Simulation summary

formula & space group & system & functional & remark & theoretical E_gap [eV] & experiment \\
\hline
bixbyite-type thallium sesquioxide & - & - & optB88-vdW & - & 0.00 & band gap 1.4 eV \\
orthorhombic calcium tantalum oxynitride & Pmc21 & - & vdW-DF2 & - & 1.88 & CaTaO2N (perovskite, Pnma): optical gap 2.4 eV (powder, from absorption onset wavelength, diffuse reflectance) \\
Sr2Si5N8 & Pmn21 & on the r2SCAN structure & QSGW with the vertex & - & 5.82 & optical gap 4.68 eV (at an unstated temperature, by diffuse reflection, on a powder) \\
triclinic TlInP2Se6 & P-1 & - & HSE06+D3 & D3 may have made this false & 2.23 & - \\
orthorhombic sodium metasilicate & Cmc21 & - & vdW-DF2 & - & 3.71 & - \\
orthorhombic lithium gallium oxide & Pna21 & on the r2SCAN structure & G0W0 from PBE & - & 5.85 & band gap 5.6 eV (powder, optical band gap) \\
minium (lead tetroxide) & - & on the r2SCAN structure & B3LYP & - & 2.50 & band gap 2.14 eV (red lead) \\
Mn15Si26 & I-42d & - & r2SCAN+D3 & - & 0.00 & band gap 0.7 eV (single crystal, thermal gap, extrapolated to 0 K, corrected for MnSi precipitates, resistivity vs temperature) \\
monoclinic SnGeS3 & P21/c & on the r2SCAN+rVV10 structure & an optimally tuned hybrid with spin-orbit coupling & - & 2.47 & band gap 2.23 eV \\
witherite (barium carbonate) & - & - & HSEsol & - & 6.24 & - \\
chalcopyrite cadmium tin phosphide & - & - & HSE06 & - & 1.17 & band gap 1.2 eV \\
orthorhombic potassium triniobate & Cmcm & - & revPBE & - & 2.65 & optical gap 3.7 eV (at an unstated temperature, on a powder) \\